Ge2SiN4 (space group Pm), neutral Si-on-Ge antisite (site 2 of 4), 28-atom cell by HSE06@PBE -> calculated largest energy gap near the Fermi level 4.465 eV, calculated highest occupied to lowest unoccupied eigenvalue gap 4.465 eV
ordered InAs₀.₆Sb₀.₄ (space group I4̄m2) by DFT-r2SCAN -> a-axis length 4.457 Å, cell parameter along the c axis 31.33 Å, density 5.564 g/cm³, mean nearest-neighbour (NN) spacing 2.712 Å, minimum nearest-neighbour distance 2.671 Å
In₆Te₂Se₃S (space group Cm) by PBE+D3(BJ) -> orientationally averaged effective hole mass (harmonic average) 0.150 m_0
Mg2Zn2STe3 (space group Cm), (010) surface, 8.5 Å film by PET-OMAD-S (machine-learned potential) -> specific surface energy 0.28 J/m²
ordered Sn₀.₅Ge₀.₅Te (space group Cm) by DFT-HSE06 -> calculated E_gap 0.46 eV
NbSiC₂ (space group P3m1), In substituting for Nb, 1 in 9 by DFT-PBE -> DOS within ~0.4 eV of E_F 0.359 states/eV per atom
(100)-oriented ordered GaP₀.₈Sb₀.₂ surface (space group Imm2), 8.0 Å film by DFT-PBEsol (remark: doubtful: it includes the strain energy of another functional's geometry) -> specific surface energy 0.74 J/m²
(112̄0)-oriented CdZnSSe surface (space group R3m), 12.0 Å film by Stillinger-Weber (force field) -> specific surface energy 0.85 J/m²
(112̄0)-oriented lanthanum oxyselenide surface (space group P3̄m1), 8.1 Å film by DFT-PBEsol -> electron affinity χ 1.99 eV
antimony trisulfide (space group R3̄m) by PBE+D3 -> calculated E_gap 0.31 eV [observed: Sb2S3 (antimonite, Pnma): band gap 1.7 eV]
Bi₄O₄BrCl₃ (space group I4mm) by PBE+D3(BJ) -> orientationally averaged effective hole mass (harmonic average) 1.429 m_0, Voigt–Reuss–Hill shear modulus 29.28 GPa, Hill-averaged Young's modulus 73.73 GPa, highest zone-center phonon frequency of the computed cell 486.7 1/cm, ΔH_mix relative to BiOBr (P4/nmm) and BiOCl (P4/nmm) 3.379 meV per atom, Poisson's ratio (Hill) 0.259
In₃AsSb₂ (space group Cm), under +2.25% of biaxial strain in the (001) plane by r2SCAN+D4 -> calculated highest occupied to lowest unoccupied eigenvalue gap 0.066 eV
Bi₂SSe₂ (space group R3̄m) by DFT-HSE06 -> calculated E_gap 0.57 eV
gallium selenide, two-dimensional structure by revPBE -> ionization potential (IP) 5.67 eV
ordered Mo₀.₅W₀.₅Si₂ (space group Cmmm) by DFT-PBEsol -> density 8.139 g/cm³, mean nearest-neighbour (NN) spacing 2.591 Å, a-axis length 4.523 Å, b-axis lattice constant 7.822 Å, cell parameter along the c axis 4.523 Å, average distance from W to its 10 nearest neighbors 2.608 Å
Zr₂TiN₃ (space group P3̄m1) by DFT-PBE (remark: doubtful: it includes the strain energy of another functional's geometry) -> heat of formation -1.78 eV/atom
ordered AlTe₀.₅Se₀.₅ (space group R3m) by PBE+D3(BJ) -> heat of formation -0.44 eV/atom
(001)-oriented distorted antiperovskite Ca₃NAs surface, 10.0 Å film by MACE-MPA-0 (machine-learned potential) -> specific surface energy 0.77 J/m²
hcp Zn (space group P63/mmc), (0001) surface, 12.0 Å film by PET-OMat-S (machine-learned potential) -> specific surface energy 0.40 J/m² [observed: surface energy 0.575 J/m² (hcp, single crystal, (0001) face, cleavage)]
Zr5GaSn3 (space group P63/mcm) by MS2 -> DOS within ~0.4 eV of E_F 0.591 states/eV per atom
RhPb2 (space group I4/mcm) by DFT-PBEsol -> a-axis length 6.672 Å, cell parameter along the c axis 5.830 Å, density 13.24 g/cm³, mean nearest-neighbour (NN) spacing 2.887 Å, minimum nearest-neighbour distance 2.887 Å [observed: a = 6.674, c = 5.831 Å (295 K, powder X-ray diffraction)]
Si₄C (space group I4̄m2) by PET-OMat-S (machine-learned potential) -> volume per atom 15.9 Å³/atom
NiAg2Al3 (space group P4/mmm) by DFT-PBE -> a-axis length 2.954 Å, cell parameter along the c axis 10.38 Å
2H-tungsten diselenide, P substituting for Se, 1 in 16 by PET-OMat-S+D3(BJ) (machine-learned potential) -> energy of substitution 0.87 eV